Crystal, Space group, Case, Functional, Remark, Average volume per atom [Å³ per atom], experiment
Cr2In, I4/mmm, -, r²SCAN+rVV10, -, 14, -
B2 MnPd, -, -2% biaxial strain in the (110) plane, DFT (PBEsol), not the ground state, 14, unstrained MnPd (Pm-3m): volume 15.63 Å³/atom (diffraction)
AgAlS2, P-4m2, -, TM, -, 21, AgAlS2 (P3m1): volume 18.14 Å³/atom (diffraction)
InGaPSb, R3m, -, r²SCAN+rVV10, -, 27, -
HfCl2Br2, P2/c, -, DFT-LDA, -, 27, -
Rb2HfCl6, R-3, -, DFT (PBEsol), -, 29, -
Ti6CN5, P-31m, -, rSCAN, -, 10, -
AgCuSb, F-43m, -, rSCAN, -, 19, -
Y3ScP4, Pm-3m, -, vdW-DF3-opt1, -, 21, -
Ru2Ga3, I4/mmm, -, rev-vdW-DF2, -, 14, -
WN2, Fd-3m, +3.6% biaxial strain in the (001) plane, DFT-LDA, -, 25, unstrained WN2 (R-3m): volume 13.18 Å³/atom (diffraction)
K2NiF4-type Ba2PbO4, -, -, DFT-LDA, -, 17, volume 17.44 Å³/atom (diffraction)